DFT results

r²SCAN run on YZrPb (P4/nmm) finished: calculated E_g = 0.00 eV
r2SCAN+U run on monoclinic KMnGeF5 (C2/c) finished: calculated E_g = 3.84 eV
HSE06 run on monoclinic Na5AgO4 (C2/m) finished: calculated E_g = 2.78 eV
HSE06 run on orthorhombic TlMnVSe3 (Cmcm) finished: calculated E_g = 0.14 eV
HSE06 run on orthorhombic ReP4 (Pbca) finished: calculated E_g = 1.43 eV
r²SCAN run on triclinic LiLaW2O8 (P-1) finished: calculated E_g = 3.99 eV
r²SCAN run on monoclinic La3CoC4 (C2/m) finished: calculated E_g = 0.00 eV
HSE06 run on orthorhombic ZnBeSi2O6 (Ibam) finished: calculated E_g = 6.00 eV
r²SCAN run on hexagonal Y5NiPb3 (P63/mcm) finished: calculated E_g = 0.00 eV
HSE06 run on triclinic PdTeIBr (P-1) finished: calculated E_g = 0.85 eV
HSE06 run on orthorhombic W3O7(PO4) (P212121) finished: calculated E_g = 0.00 eV
HSE06 run on triclinic C6H7NO5 (P-1) finished: calculated E_g = 4.23 eV
HSE06 run on monoclinic BaYNiTe3 (C2/m) finished: calculated E_g = 0.67 eV
HSE06 run on trigonal Th2N3H (P3m1) finished: calculated E_g = 2.50 eV
HSE06 run on Rb7Fe2O8 (P21/c) finished: calculated E_g = 1.34 eV
HSE06 run on monoclinic Na3Y2PuTe6 (C2/m) finished: calculated E_g = 1.82 eV
r²SCAN run on tetragonal SrCu2SbAs (P4/nmm) finished: calculated E_g = 0.00 eV
HSE06 run on monoclinic Cs3Sc2PuTe6 (C2/m) finished: calculated E_g = 1.67 eV
HSE06 run on monoclinic Na3PaV2Te6 (C2/m) finished: calculated E_g = 1.82 eV
HSE06 run on cubic ScMgPtIn (F-43m) finished: calculated E_g = 0.00 eV
r2SCAN+rVV10 run on triclinic PtC8H12S4 (P-1) finished: calculated E_g = 0.45 eV
HSE06 run on Al2Cr4Se9 (P-3c1) finished: calculated E_g = 0.76 eV
HSE06 run on tetragonal Pd5GeSi (P4/mmm) finished: calculated E_g = 0.00 eV
HSE06 run on trigonal DyFe3(BO3)4 (P3121) (remark: 4f levels left out) finished: calculated E_g = 3.77 eV
r²SCAN run on tetragonal PuCu2Si2 (I4/mmm) finished: calculated E_g = 0.00 eV
HSE06 run on rhombohedral PmAg2PuO6 (R-3) (remark: 4f levels left out) finished: calculated E_g = 2.37 eV
HSE06 run on monoclinic Ca2RhZrO6 (P21/c) finished: calculated E_g = 1.41 eV
HSE06 run on hexagonal YNiBi (P63mc) finished: calculated E_g = 0.00 eV
HSE06 run on orthorhombic AgCoPdO4 (Imma) finished: calculated E_g = 1.44 eV
HSE06 run on ceria (CeO2) (Fm-3m) finished: calculated E_g = 3.52 eV; vs measured: band gap 3.2 eV (fluorite, single crystal, UV-visible absorption)
r²SCAN run on cubic Mg3Ni20B6 (Fm-3m) finished: calculated E_g = 0.00 eV
HSE06 run on rhombohedral Sr4CaH10 (R-3m) finished: calculated E_g = 1.59 eV